Calculated properties

compound, symmetry, system, theory, remark, result, expt.
Y₆AlGaC₂, "Fm3̄m, cubic", -, PET-MAD-S 1.6 (machine-learned potential), -, "polycrystalline P-wave velocity 6.078 km s⁻¹; speed of sound (shear waves, polycrystal) 3.722 km s⁻¹; Debye temperature from elastic constants 430.0 K", -
CaHfNi₄Si₄, "C2/m, monoclinic", [100] axis strained uniaxially by -2%, PBEsol, -, maximum distance from Ni to its first-shell neighbors 2.318 Å; average lateral strain 0.782 %, -
LiBe₂SiGe, "P4/nmm, tetragonal", -1% (001) biaxial strain, PBE, doubtful, density of electronic states g(E) within roughly 0.2 eV on either side of the Fermi level 0.209 states/eV per atom, -
WRe₃O₁₂, "Pmm2, orthorhombic", -, PBEsol, doubtful, density of electronic states g(E) within roughly 0.4 eV on either side of the Fermi level 0.338 states/eV per atom, -
Mg₂ZnO₃, "I4/mmm, tetragonal", shear strain of +1.5% between the [001] and [110] directions, PBEsol, -, elastic strain energy 0.813 meV atom⁻¹; shear stress 1.824 GPa, -
Ge₇Si, "P3m1, trigonal", "uniaxial [112̄0] strain of -2.25%, laterally clamped", GFN1-xTB (tight binding), -, lowest zone-center optical phonon frequency (negative if imaginary) 40.34 cm⁻¹, -
rock-salt mercury telluride, -, -, PBE+SOC, -, atomic volume 27.7 Å³/atom, HgTe (F-43m): volume 33.50 Å³/atom (diffraction)
MnFeNi6, P4/mmm, +3.6% uniaxial strain along [001], MACE-MPA-0 (machine-learned potential), -, elastic strain energy 8.670 meV atom⁻¹; axial stress under uniaxial loading (tensile positive) 7.157 GPa, -